1. ruthenium tetroxide (RuO4) in C2/c, monoclinic: HSE06 hybrid DFT calculated least direct gap 3.57 eV, calculated band gap with spin-orbit coupling 3.51 eV
2. TiSn4O10 in P-1, triclinic: r2SCANh calculated least direct gap 3.63 eV, calculated band gap with spin-orbit coupling 3.63 eV, density 6.50 g/cm³, energy above competing phases 21 meV/atom
3. Ba3Sb2O in Pbam, orthorhombic: HSE06 hybrid DFT calculated least direct gap 1.04 eV
4. Zn2(NH2)F3 in Pmn2_1, orthorhombic: HSE06 hybrid DFT calculated least direct gap 5.33 eV, density 3.59 g/cm³, energy above competing phases 8 meV/atom
5. CdZnGa4Se4S4 in P-42m: r2SCAN meta-GGA calculated least direct gap 1.80 eV
6. α-Y2TiO5: HSE06 hybrid DFT calculated least direct gap 5.33 eV
7. K3Ag3Bi2 in R-3m, rhombohedral: HSE06 hybrid DFT calculated least direct gap 1.59 eV
8. Bi3Sc3Mo2Se10S3 in P312, trigonal: HSE06+D3 calculated least direct gap 1.72 eV, calculated band gap with spin-orbit coupling 0.93 eV, density 6.30 g/cm³, energy above competing phases 99 meV/atom
9. Sr6ZrO8 in Fm-3m: HSE06 hybrid DFT calculated least direct gap 5.32 eV, calculated band gap with spin-orbit coupling 5.29 eV
10. Sr2MgP2 in Cmc2_1, orthorhombic: LAK calculated least direct gap 2.11 eV, calculated band gap with spin-orbit coupling 1.91 eV
11. Ba3Ir2O9 in R-3m: HSE06 hybrid DFT calculated least direct gap 1.97 eV
12. zinc antimony nitride (Zn2SbN3) in Imm2, orthorhombic: HSE06 hybrid DFT calculated least direct gap 1.02 eV, calculated band gap with spin-orbit coupling 0.98 eV; vs experimental value: Zn2SbN3 (alloy, P63mc): band gap 1.55 eV (film, 4.25 K, near-band-edge photoluminescence)